Calculated properties

- cubic Ta3Te (space group Pm-3n): SevenNet-l3i5 (machine-learned potential) enthalpy of formation 0.01 eV per atom
- trigonal Ni2Al2Ge (space group P-3m1): BEEF-vdW calculated band gap 0.00 eV
- rhombohedral double perovskite Ba2BiSbO6: PBEsol enthalpy of formation -2.11 eV per atom
- rocksalt aluminum nitride, -1.2% isotropic strain within the (001) plane: r²SCAN (remark: without LO-TO splitting) highest-frequency Γ mode without LO–TO splitting 526 cm⁻¹ [lab value: AlN (F-43m): highest zone-centre phonon = 646 cm⁻¹ (film, infrared spectroscopic ellipsometry)]
- tetragonal ordered InP0.8Sb0.2 (space group I-4m2), ε_biax = -3% in the (001) plane, all other strains zero: SCAN calculated band gap 0.47 eV
- triclinic Mg2Hg4Se3S3 (space group P1): optB86b-vdW hole effective mass m_h* harmonically averaged over directions 0.182 m_0
- TiSi3Ge4 (space group Pm): HSE06 density of states N(E) averaged over approximately E_F ± 0.2 eV 0.132 states/eV per atom
- cubic IrCuAl2 (space group Fm-3m): HISS (remark: without LO-TO splitting) highest-frequency Γ mode without LO–TO splitting 323 cm⁻¹